wolframite-type MgMoO4 / PBE+U / volume: 11.2 Å³ per atom; vs experimental value: MgMoO4 (C2/m): volume 13.23 Å³/atom (293 K, diffraction)
MgIn2S4 (Imma) / DFT-r2SCAN / lattice constant a: 7.656 Å / lattice constant b: 7.574 Å / lattice constant c: 10.720 Å
K3Ta2AsSe11 (Cc, monoclinic) / rVV10 / computed band gap: 1.04 eV
zinc-blende AlP (F-43m, cubic), r²SCAN-relaxed geometry / HISS / computed band gap: 2.63 eV; vs experimental value: band gap 2.45 eV (300 K)
MAX-phase V2GeC / DFT (LDA) / elastic constant C33: 321 GPa / elastic constant C44: 172 GPa / elastic constant C66: 93.5 GPa
spinel MgCr2O4 / HSEsol / spin moment of Cr: 2.43 μB; vs experimental value: ordered moment 2.63 μB (for Cr, 4.2 K)
alpha-NaSbS2, r²SCAN-relaxed geometry / PBE0 / computed least direct gap: 2.21 eV; vs experimental value: NaSbS2 (alloy, Fm-3m): smallest direct gap 2.0 eV (film, optical absorption)
dolomite CaMg(CO3)2 / B3LYP / computed least direct gap: 7.91 eV
cassiterite (SnO2) / DFT-PBE / elastic constant C33: 377 GPa / elastic constant C44: 84.6 GPa / elastic constant C66: 178 GPa; vs experimental value: C33 449.6 GPa (cassiterite (rutile structure), 298 K), C44 103.7 GPa (single crystal), C66 207 GPa (single crystal, ultrasonic pulse superposition)
1T-ZrSe2 (P-3m1, trigonal) / r2SCAN+D3 / formation energy: -1.57 eV per atom
Heusler Fe2MnSi / DFT-PBEsol / spin moment of Fe: 0.51 μB / spin moment of Mn: 2.38 μB; vs experimental value: ordered moment 2.3 μB (L2_1 full Heusler, for Mn, neutron diffraction)
L12 FePt3 (Pm-3m, cubic) / RPBE / formation energy: -0.24 eV per atom; vs experimental value: formation enthalpy -82.78 kJ/mol (high-temperature direct synthesis calorimetry)
titanite-type CaSi2O5 (C2/c, monoclinic) / vdW-DF3-opt2 / isotropic shear modulus: 59.9 GPa / isotropic Young's modulus: 161 GPa / isotropic Poisson's ratio: 0.342 / elastic constant C11: 261 GPa / elastic constant C12: 86.8 GPa / elastic constant C13: 90.3 GPa
BaTi4O9 (Pmmn) / DFT (LDA) / volume: 11.9 Å³ per atom
CaCuP2O7 (P21/c) / r2SCAN+rVV10, with HSE06's ε∞ / static dielectric constant: 7.5; vs experimental value: static permittivity 9.8 (monoclinic, ceramic, LCR meter)
CsGdHgSe3 (Cmcm, orthorhombic), geometry: r2SCAN-rVV10 / PBEsol-1/2 / computed least direct gap: 2.28 eV; vs experimental value: band gap 2.53 eV (orthorhombic, single crystal, (001) face)
chalcopyrite AgFeSe2 (I-42d), on the r2SCAN structure / G₀W₀@r2SCAN+U with spin-orbit coupling / computed band gap: 1.64 eV; vs experimental value: band gap 0.23 eV (chalcopyrite)
rhombohedral Sb2Te3 / r2SCAN+D3 / lattice constant a: 4.280 Å / lattice constant c: 30.973 Å; vs experimental value: a = 4.262, c = 30.45 Å (tetradymite structure)
NaIn(TeO3)2 (Pbca), on the r2SCAN structure / G₀W₀@r2SCAN / computed band gap: 5.12 eV
rock-salt LiBr, r²SCAN-relaxed geometry / HISS / computed least direct gap: 6.78 eV; vs experimental value: band gap 7.6 eV
chalcopyrite AgInS2 (I-42d), on the r2SCAN structure / PBE0 / computed band gap: 2.11 eV; vs experimental value: band gap 1.86 eV (300 K, polarized electroreflectance)
Mn5Si3-type Y5Si3 / PET-MAD (a learned potential that was trained on r2SCAN), at its own relaxed structure and not DFT's / formation energy: -0.80 eV per atom
Cu4O3 (I41/amd) / SCAN / spin moment of Cu: 0.61 μB; vs experimental value: ordered moment 0.46 μB (single crystal, for Cu, single-crystal neutron diffraction)
Ba2CuTeO6 (C2/m, monoclinic) / optB88-vdW / spin moment of Cu: 0.52 μB